First-principles data

Calculations on a substitutional vanadium impurity at the Sn site in stannite-type Cu₂HgSnS₄ (1/4 substitution) with PBEsol0 yield a calculated largest spacing between adjacent energy levels near the Fermi level of 1.768 eV, a calculated occupied-unoccupied gap of 1.768 eV, a total spin magnetic moment of the cell of 0.999 Bohr magnetons and a largest on-site spin moment of 1.187 Bohr magnetons. In the lab, undoped Cu2HgSnS4 (I-42m) shows a band gap of 0.9 eV (powder, diffuse reflectance). With mBJ, we obtain for hafnon (HfSiO₄) a calculated largest spacing between adjacent energy levels near the Fermi level of 7.145 eV and a calculated occupied-unoccupied gap of 7.145 eV. In experiments on HfSiO4 (amorphous), the band gap is 6.0 eV. Calculations on a substitutional Ru impurity at the Cu site (RuCu) in spinel GeCu₂O₄ [I4₁/amd, #141] (1/8 substitution) with r²SCAN (remark: doubtful: the moment doesn't fit the electron count, so bands are partly filled on this k-mesh) yield a calculated largest spacing between adjacent energy levels near the Fermi level of 0.406 eV and a calculated occupied-unoccupied gap of 0.000 eV. Calculations on Bi substituting for Si in SiP2O7 [P21/c] (1 in 4) with HSE06 (remark: doubtful: a hybrid seldom loses a moment, so this one has probably kept a false state from its start) yield a calculated largest spacing between adjacent energy levels near the Fermi level of 4.703 eV, a calculated occupied-unoccupied gap of 0.000 eV, a total spin magnetic moment of the cell of 0.000 Bohr magnetons and a largest on-site spin moment of 0.000 Bohr magnetons. With WC, we obtain for tetragonal Al₂CO [P4̄m2, #115] a calculated largest spacing between adjacent energy levels near the Fermi level of 0.894 eV and a calculated occupied-unoccupied gap of 0.894 eV. Calculations on a substitutional Na impurity at the Hf site (NaHf) in tetragonal SrHfO₃ [I4/mcm, #140] (25% Na doping) with HSE06 yield a calculated largest spacing between adjacent energy levels near the Fermi level of 2.840 eV, a calculated occupied-unoccupied gap of 0.000 eV, a total spin magnetic moment of the cell of 3 Bohr magnetons and a largest on-site spin moment of 0.474 Bohr magnetons. Experiment gives undoped SrHfO3 (cubic perovskite, Pm-3m) a band gap of 6.1 eV. Calculations on a substitutional P impurity at the Te site (PTe) in rhombohedral CdAlSbTe [R3m, #160] (1/7 substitution) with HSE06 yield a calculated largest spacing between adjacent energy levels near the Fermi level of 1.698 eV and a calculated occupied-unoccupied gap of 0.000 eV. Calculations on Cd substituting for Zn in ZnTiF6 [R-3] (1 in 4) with M06-2X yield a calculated largest spacing between adjacent energy levels near the Fermi level of 10.65 eV and a calculated occupied-unoccupied gap of 10.65 eV. Calculations on a substitutional Na impurity at the Sc site (site 3 of 3) in B-type scandium(III) oxide [#12] (1 in 12) with r²SCAN yield a calculated largest spacing between adjacent energy levels near the Fermi level of 3.002 eV and a calculated occupied-unoccupied gap of 0.368 eV. Experiment gives undoped Sc2O3 (cubic, Ia-3) a band gap of 6.0 eV. Calculations on a neutral Te vacancy (VTe) (site 2 of 3) in a sheet of ordered Sb₂Se₀.₅Te₂.₅ (20 atoms/cell) with r2SCAN+rVV10 yield a calculated largest spacing between adjacent energy levels near the Fermi level of 0.311 eV and a calculated occupied-unoccupied gap of 0.311 eV. With HSE06, we obtain for a substitutional Sb impurity at the Te site (SbTe) in tetragonal KAuTe₂ [P4/mbm, #127] (1/16 substitution) a calculated largest spacing between adjacent energy levels near the Fermi level of 0.700 eV, a calculated occupied-unoccupied gap of 0.700 eV, a total spin magnetic moment of the cell of 1 Bohr magnetons and a largest on-site spin moment of 0.421 Bohr magnetons. With mBEEF, we obtain for tetragonal Ba₄Hf₃S₁₀ [I4/mmm, #139] a calculated largest spacing between adjacent energy levels near the Fermi level of 1.109 eV and a calculated occupied-unoccupied gap of 1.109 eV. Calculations on a substitutional Ba impurity at the Sr site (BaSr) (5-fold site) in tetragonal Sr₅O₄ [I4/m, #87] (1/20 substitution) with HISS yield a calculated largest spacing between adjacent energy levels near the Fermi level of 2.959 eV and a calculated occupied-unoccupied gap of 0.594 eV. With GW (G0W0@r2SCAN), we obtain for a neutral In vacancy (VIn) (site 2 of 2) in rhombohedral MgIn₂GeO₆ [R3, #146] (40 atoms/cell) a calculated largest spacing between adjacent energy levels near the Fermi level of 2.193 eV and a calculated occupied-unoccupied gap of 0.824 eV. With HSE06, we obtain for Cd4GaP7 [P1] (middle pair) a calculated largest spacing between adjacent energy levels near the Fermi level of 0.687 eV, a calculated occupied-unoccupied gap of 0.687 eV and a defect pairing energy (negative when pairing is favourable) of -0.222 eV. Calculations on a substitutional Fe impurity at the Sn site (FeSn) in stannite Cu₂HgSnSe₄ [I4̄2m, #121] (1/4 substitution) with HSE06 yield a calculated largest spacing between adjacent energy levels near the Fermi level of 0.301 eV, a calculated occupied-unoccupied gap of 0.000 eV, a total spin magnetic moment of the cell of 4 Bohr magnetons and a largest on-site spin moment of 3.751 Bohr magnetons. In experiments on undoped Cu2HgSnSe4 (tetragonal, I-42m), the band gap is 0.17 eV. Calculations on a substitutional S impurity at the O site (SO) (next to 1 Ge, 1 Hf and 1 Si) in orthorhombic HfGeSi₂O₈ [Cmm2, #35] (1/16 substitution) with GW (G0W0@r2SCAN) yield a calculated largest spacing between adjacent energy levels near the Fermi level of 5.194 eV and a calculated occupied-unoccupied gap of 5.194 eV. With r2SCANh+SOC, we obtain for a neutral Te self-interstitial (Teᵢ) in monoclinic Sc₂Te₃ [C2/m, #12] (30 atoms/cell) a calculated largest spacing between adjacent energy levels near the Fermi level of 0.721 eV and a calculated occupied-unoccupied gap of 0.721 eV. Calculations on a neutral Se vacancy (VSe) (site 1 of 3) in triclinic Tl₂SiSe₃ [P1̄, #2] (36 atoms/cell) with r2SCAN+rVV10 yield a calculated largest spacing between adjacent energy levels near the Fermi level of 1.700 eV and a calculated occupied-unoccupied gap of 1.700 eV. In the lab, undoped Tl2SiSe3 (phase not stated) shows a band gap of 2.1 eV. With HISS, we obtain for α-NdB₃O₆ a calculated largest spacing between adjacent energy levels near the Fermi level of 7.010 eV, a calculated occupied-unoccupied gap of 7.010 eV and a largest on-site spin moment of 2.903 Bohr magnetons. With r²SCAN, we obtain for a neutral Li self-interstitial (Liᵢ) in orthorhombic Li₂SrAsH [Cmcm, #63] (40 atoms/cell) a calculated largest spacing between adjacent energy levels near the Fermi level of 1.680 eV and a calculated occupied-unoccupied gap of 0.000 eV. With HSE06, we obtain for As substituting for Sc in wolframite-type ScNbO4 [P2/c] (1 in 4) a calculated largest spacing between adjacent energy levels near the Fermi level of 3.560 eV and a calculated occupied-unoccupied gap of 3.560 eV. Experimentally, ScNbO4 (P2/c) has an optical gap of 4.8 eV (from a fit with excitons, not a Tauc plot, at room temperature, by diffuse reflectance, on a powder). Calculations on a substitutional Te impurity at the Sb site (TeSb) (site 1 of 7) in monoclinic In₂Ga₅Sb₇ [Cm, #8] (7.14% Te doping) with HSE06 yield a calculated largest spacing between adjacent energy levels near the Fermi level of 0.326 eV and a calculated occupied-unoccupied gap of 0.000 eV. With HSE06, we obtain for a substitutional Cu impurity at the Mn site (CuMn) in a sheet of HMnCl₃ (1/6 substitution) (remark: not the ground state; doubtful) a calculated largest spacing between adjacent energy levels near the Fermi level of 2.671 eV, a calculated occupied-unoccupied gap of 1.950 eV, a total spin magnetic moment of the cell of 24 Bohr magnetons and a largest on-site spin moment of 4.580 Bohr magnetons.